Calculated properties

| Crystal | Symmetry | Case | Theory | Remark | Result | experiment |
|---|---|---|---|---|---|---|
| PdPtSn8 | #21 | uniaxially strained by +3% along [100], zero transverse strain | DFT (PBEsol) | doubtful | electronic density of states near the Fermi level (within about 0.2 eV) 0.397 states/eV per atom | - |
| ThCr2Si2-type SrPd2Sb2 | #139 | (001)-plane biaxial strain: +1.5% | DFT (PBE) | - | electronic density of states near the Fermi level (within about 0.2 eV) 0.371 states/eV per atom; ΔE vs. the undeformed cell 3.223 meV/atom; avg. in-plane stress (+ = tension) 1.298 GPa | - |
| SnSi2CGe2 | #156 | - | LDA (VWN) | - | electronic density of states near the Fermi level (within about 0.2 eV) 0.271 states/eV per atom | - |
| zinc-blende ZnSe | F-43m | +1% biaxial strain in the (001) plane, other dimensions held | DFT (PBE) | without LO-TO splitting | highest optical phonon frequency at Γ 189 cm-1 | unstrained ZnSe (zinc blende, F-43m): highest zone-centre phonon = 205 cm⁻¹ (powder, 300 K, Raman scattering) |
| Au6CdZrSe6 | #146 | - | DFT (PBE) | - | bulk modulus B 22 GPa | - |
| CsSnClI2 | #47 | (001)-plane biaxial strain: +1% | PBE0 | - | theoretical minimum direct band gap 2.940 eV | - |
| LaScAl2O6 | #123 | - | DFT (PBE) | - | theoretical E_gap 2.0 eV | - |
| Al5PAs4 | #160 | at the lattice parameters of Ga5PAs4 | DFT (r2SCAN) | - | hole effective mass m_h* harmonically averaged over directions 0.309 m_e | - |